First-principles data

Task: estimate the r2SCAN+DMFT at 600 K with a fixed double counting, paramagnetic result for HfTi2N (Cmmm).
Answer: paramagnet's gap by DMFT 0.0 eV, mass enhancement by DMFT 1.10, electronic heat capacity coefficient γ by DMFT, per formula unit 3.6 mJ/(mol K²), largest instantaneous local moment along one axis by DMFT 1.54 μB and paramagnet's largest lasting local moment along one axis by DMFT 0.00 μB

Task: estimate the r2SCAN+U result for cubic LaCuO3 (Pm-3m).
Answer: density 7.32 g/cm³ and energy above competing phases 37 meV/atom

Q: What does r2SCAN+U+rVV10 give for mcbirneyite (copper(II) orthovanadate)?
A: The volume is 11.7 Å³ per atom.
When it is measured, the volume is 11.98 Å³/atom (diffraction).

Q: What does r²SCAN give for tetragonal Ti2MnB2 (P4/mbm)?
A: The net magnetic moment is 0.00 μB per atom.

Task: estimate the r²SCAN result for cubic cadmium fluoride.
Answer: density 6.39 g/cm³, energy above competing phases -860 meV/atom and cohesive energy 3.44 eV/atom
Experiment gives it a density of 6.33 g/cm³ (298 K) and a cohesive energy of 229.8 kcal/mol.

Q: What does HSE06 give for orthorhombic Nd2Ti3O8Cl2 (Pbcn) (remark: 4f levels left out)?
A: The theoretical band gap is 4.66 eV.

Q: What does r2SCAN+U give for monoclinic CaCrF5 (C2/c)?
A: The volume is 14.1 Å³ per atom.
When it is measured, the volume is 14.11 Å³/atom (diffraction).

Q: What does the RPA on the volume (on r2SCAN's orbitals) give for orthorhombic Zn4Si2O7(OH)2 (Imm2)?
A: The volume by the RPA is 13.73 Å³ per atom.

Task: estimate the r²SCAN result for Fe3Al2Ge (P63/mmc).
Answer: magnetisation μ0M in r2SCAN 0.00 T

Q: What does r²SCAN give for hexagonal KLiBeH4 (P6_3)?
A: The mean energy to give off all its H2 is 1.29 eV per molecule and the mass that it can give off as H2 is 6.82 %.

Task: estimate the r²SCAN result for orthorhombic Ca3Mn2O7 (Cmc2_1).
Answer: bulk modulus 168 GPa

Task: estimate the r²SCAN result for rhombohedral Ca3ScAl8 (R3m).
Answer: bulk modulus 68 GPa

Task: estimate the r²SCAN result for SiBrCl2 (C2/m).
Answer: electronic permittivity by r2SCAN 2.74

Q: What does HSE06 give for MgNi2O4 (I41/amd)?
A: The volume is 9.8 Å³ per atom.

Task: estimate the r²SCAN result for β-copper(I) thiocyanate (P6_3mc).
Answer: formation energy 0.14 eV per atom

Q: What does r²SCAN give for cubic Cu2MnSn (Fm-3m)?
A: The volume is 14.9 Å³ per atom.
In the lab, it shows a volume of 14.72 Å³/atom (diffraction).